In2Al3AsBi4 (R3m), on the lattice of In2Al3AsSb4 by PET-MAD-S 1.6 (machine-learned potential) → elastic constant C44 19.46 GPa, Poisson's ratio (Hill average) 0.332, longitudinal speed of sound in a polycrystal 3.677 km/s, transverse speed of sound in a polycrystal 1.843 km/s, elastic Debye temperature 197.4 K
Ag3Co2Ru (P3m1), lattice fixed to that of RuNi3Co2 by DFT (LDA) → net moment 0.38 μB per atom
Al3Cu2Ni2 (I4mm), (001)-plane biaxial strain: -2.4% by PET-MAD-S 1.6 (machine-learned potential) → volume 11.8 Å³ per atom
MnNi4PtRu2 (P4/mmm) by mBEEF (remark: doubtful) → net moment 0.12 μB per atom
spinel ZnGa2O4 (Fd-3m), +1% biaxial strain in the (001) plane by DFT-HSE06 → volume 10.5 Å³ per atom
Y4Ag3Zn (P4/mmm) by mTASK → density of states within about 0.2 eV of the Fermi level 0.521 states/eV per atom
AuCl4Rb (C2/c) by DFT-HSE06 → computed band gap 3.22 eV [measured: optical gap 2.37 eV (layered ABX4 type, monoclinic, powder absorption spectroscopy)]
spinel CdAl2O4 (Fd-3m), at 4 GPa by DFT-r2SCAN → mean electron mass 0.34 electron masses